| crystal | symmetry | case | theory | remark | result | expt. |
|---|---|---|---|---|---|---|
| tetragonal ZnHgTe$_2$ | I$\bar{4}$2d | temperature: 600, bands: hse06, carriers: holes, doping: 19 | strained cells' stresses (r2SCAN) | - | longitudinal elastic stiffness given to AMSET 70 GPa | - |
| CaFe2O4-type strontium scandate | - | - | SCAN | - | ΔH$_f$ -3.7 eV atom⁻¹ | - |
| hexagonal Al$_4$GeC$_4$ | P6$_3$mc | - | HSE06 | - | calculated direct band gap 1.98 eV | - |
| trigonal ZnAuRb | P$\bar{3}$m1 | - | r²SCAN | - | D$_{calc}$ 6.15 g/cm^3; energy above the lowest-energy combination of other phases 30 meV/atom; cohesive energy 2.11 eV atom⁻¹; N(E$_F$) 0.27 per eV per atom | - |
| monoclinic Cd$_4$SbP$_3$ | Pc | temperature: 300 | r2SCAN+rVV10 | - | phonon thermal conductivity κ$_{ph}$ in the direction where it is highest, from the Boltzmann equation with r2SCAN at room temperature 0.96 W/(m·K); Tr(κ$_L$)/3 of the isotopically pure material at room temperature (BTE, r2SCAN functional) 0.85 W/(m·K); four-phonon scattering fraction for heat-carrying modes at room temperature from the Boltzmann transport equation with r2SCAN 22.2 %; thermal-conductivity-weighted median phonon mean free path at room temperature from r2SCAN BTE calculations 23.6 nm; lattice thermal conductivity along the a axis at room temperature from the Boltzmann transport equation with r2SCAN 0.75 W/(m·K); r2SCAN lattice thermal conductivity κ$_L$ in the b direction at room temperature from the phonon Boltzmann equation 0.84 W/(m·K) | - |
| rhombohedral NiPdB$_2$O$_6$ | R$\bar{3}$ | temperature: 300 | Boltzmann equation in r2SCAN+U | - | mean fractional linewidth ⟨Γ/ω⟩ at room temperature from the r2SCAN+U phonon Boltzmann equation 0.81 %; off-diagonal share of the phonon thermal conductivity at room temperature in an r2SCAN+U BTE calculation 0.86 % | - |
| orthorhombic BaSbF$_5$ | Pbcm | gap: G0W0 | the Bethe-Salpeter equation (on r2SCAN's bands) | - | E$_b$^BSE (lowest singlet exciton) 1.294 eV; splitting between the lowest singlet and the lowest bright exciton 0.000 meV; energy of the first non-dark singlet exciton relative to the lowest singlet 0.000 meV; total oscillator strength per unit volume of the lowest-energy bright exciton 0.65 per nm³; oscillator strength of the first bright exciton along its strongest polarization direction 2.0 per nm³; singlet–triplet exchange splitting of the lowest exciton 1409.4 meV | - |
| Mg3InP3 | R3m | - | ensemble Monte Carlo (on r2SCAN's valleys corrected by HSE06) | - | electron velocity roll-off from the peak field E$_p$ to 2E_p 25 %; peak drift velocity v$_p$ of electrons 1.46 10⁷ cm/s; field required for 90% of maximum electron velocity 21 kV/cm; longitudinal electron mobility (∥ E, Monte Carlo) 870 cm2/V·s; field strength at which the electron drift velocity v$_d$ peaks 30 kV/cm; mean electron energy ⟨E⟩ (F = 100 kV/cm) 0.337 eV | - |
| Heusler AlTiRu$_2$ | - | - | r2SCAN, from the optical spectrum | - | intraband plasma frequency 4.84 eV | - |
| monoclinic Mn$_2$HF$_3$ | C2/m | - | r2SCAN+U | - | maximum local moment m$_{max}$ 4.19 μ_B; μ_0M_s 0.00 T; energy gain of the FM state over the most stable alternative spin configuration -26 meV per magnetic atom | - |
| Ca2TiS4 | Pbam | carriers: electrons | HSE06 with spin-orbit coupling where it matters, at 300 K | - | density of states effective mass for electrons m$_{de}$ with the HSE06 hybrid functional 1.94 mₑ | - |
| triclinic Zr$_3$Nd$_2$O$_9$ | P$\bar{1}$ | - | r²SCAN | - | optical permittivity ε$_{opt}$ 4.56; lowest zone-centre optical mode frequency 39 cm⁻¹; maximum zone-center phonon frequency with LO-TO splitting 774 cm⁻¹; mean polar phonon frequency 100 cm⁻¹ | - |
| orthorhombic Zn$_2$CuYb | Cmcm | - | r²SCAN | - | cell volume per atom 17 Å³ per atom | - |
| tetragonal Al$_3$GaAs$_4$ | I$\bar{4}$2m | temperature: 300 | r²SCAN | - | phonon thermal conductivity κ$_{ph}$ in the direction where it is highest, from the Boltzmann equation with r2SCAN at room temperature 47.80 W/(m·K); Tr(κ$_L$)/3 of the isotopically pure material at room temperature (BTE, r2SCAN functional) 47.96 W/(m·K); four-phonon scattering fraction for heat-carrying modes at room temperature from the Boltzmann transport equation with r2SCAN 10.0 %; thermal-conductivity-weighted median phonon mean free path at room temperature from r2SCAN BTE calculations 357.0 nm; lattice thermal conductivity along the a axis at room temperature from the Boltzmann transport equation with r2SCAN 47.80 W/(m·K); r2SCAN lattice thermal conductivity κ$_L$ in the b direction at room temperature from the phonon Boltzmann equation 47.80 W/(m·K) | - |
| trigonal Al$_{33}$Ga$_2$Au$_{10}$N$_{35}$ | P3m1 | - | r²SCAN | - | cell volume per atom 11 Å³ per atom | - |
| orthorhombic K$_2$TeSe$_2$ | Cmc2$_1$ | - | r2SCAN+rVV10 | - | K$_0$ 20 GPa | - |
| monoclinic PbAs$_2$Te$_4$ | C2/m | - | r2SCAN+rVV10 | - | D$_{calc}$ 6.55 g/cm^3; energy above the lowest-energy combination of other phases 50 meV/atom; cohesive energy 2.84 eV atom⁻¹ | - |
| monoclinic Ta$_3$TiCu$_2$O$_{11}$ | Cc | - | r2SCAN+U | the magnetic order is undecided | total magnetic moment per atom 0.1 Bohr magnetons per atom | - |
| cubic ZrHf$_2$N$_4$ | Fd$\bar{3}$m | - | r²SCAN | - | K$_0$ 225 GPa | - |
| orthorhombic WCrNi$_2$O$_8$ | Pmma | - | r²SCAN | - | G 49 GPa; E-modulus 123 GPa | - |
| tetragonal ZnCdTe$_2$ | P$\bar{4}$m2 | carriers: holes | a model fitted to full electron-phonon transport (PBEsol, on bands fitted to HSE06's, with spin-orbit coupling) | - | maximum p-type power factor (direction-averaged, from a model fitted to full matrix elements) 9.9 μW/(cm K²) | - |
| orthorhombic PtNi$_2$ | Immm | (101) slab | r²SCAN | - | γ$_{surf}$ 1.8 J/m² | - |
| monoclinic CsAsO$_3$ | P2$_1$/c | - | DD-r2SCANH with spin-orbit coupling | - | energy by which the lowest direct gap exceeds the band gap with the DD-r2SCANH functional 0.08 eV | - |
| orthorhombic Au$_3$AgRb$_3$ | Cmcm | - | r2SCAN, for the best-conducting or the mean polarisation | above a zero of ε1 at 3.26 eV that is too damped to count | first plasmon energy E$_p$ (best-conducting or mean polarisation) 6.93 eV | - |
| rhombohedral platinum(II) iodide | R$\bar{3}$ | temperature: 600, bands: hse06, doping: 21 | Boltzmann transport at a constant relaxation time (r2SCAN's bands fitted to HSE06's, with spin-orbit coupling) | - | CRTA Seebeck coefficient α at a p-type doping level of 10²¹ cm⁻³ and 600 K 160 μV K⁻¹; conductivity effective mass m*$_c$ at 600 K for a hole concentration of 10²¹ cm⁻³ 9.09 mₑ; p-type Fermi surface complexity factor N$_v$*K* (10²¹ cm⁻³, 600 K) 0.2; p-type PF_max (600 K, τ = 10 fs) 8.2 μW/(cm K²); best-axis power factor S²σ at optimal hole doping at 600 K for a relaxation time of 10 fs 8.9 μW/(cm K²); best-to-worst-axis S²σ ratio at 600 K, at the hole concentration that maximizes the best-axis S²σ 1.3 | - |
| orthorhombic indium arsenide | Pbam | temperature: 300, grain: 50 | Boltzmann equation in r2SCAN+rVV10 | - | Tr(κ$_L$)/3 at room temperature from DFT (r2SCAN) and the Boltzmann transport equation 9.14 W/(m·K); lowest directional κ$_L$ at room temperature (r2SCAN, phonon BTE) 7.45 W/(m·K); ratio of κ$_L$ in the most conductive direction to that in the least conductive at room temperature (Boltzmann transport, r²SCAN) 1.58; average phonon broadening relative to mode frequency at room temperature from the BTE with the r2SCAN functional 1.11 %; ratio of coherence conductivity κ$_c$ to total lattice thermal conductivity κ$_L$ at room temperature (BTE with the r2SCAN functional) 1.50 %; average κ$_{lat}$ (r2SCAN+vdW, 300 K, grain size 50 nm) 3.3 W/(m·K) | InAs (zincblende, F-43m): thermal conductivity 27 W/(m K) (298 K) |
| monoclinic MgAs$_4$ | P2$_1$/c | (010) slab | r²SCAN | - | γ$_{surf}$ 0.6 J/m² | - |
| NbSiSe | P4/nmm | - | r²SCAN | - | G 33 GPa; E-modulus 82 GPa | - |
| cubic carbon tetrafluoride | I$\bar{4}$3m | - | r2SCAN+rVV10 | - | cell volume per atom 13 Å³ per atom | CF4 (C2/c): volume 13.32 Å³/atom (diffraction) |
| rhombohedral Bi$_4$Ir$_3$NiHf$_3$Lu | R3m | - | r2SCAN with the gap of HSE06, with independent particles | - | Im(ñ) of the film at 365 nm 2.18; film refractive index at 365 nm 3.89 | - |
| orthorhombic Sr$_{14}$Ge$_{11}$N$_6$ | Pmmn | (021) slab | r2SCAN+rVV10 | - | γ$_{surf}$ 1.0 J/m² | - |
| CrB-type AlHf | - | - | r²SCAN | - | total magnetic moment per atom 0.0 Bohr magnetons per atom | - |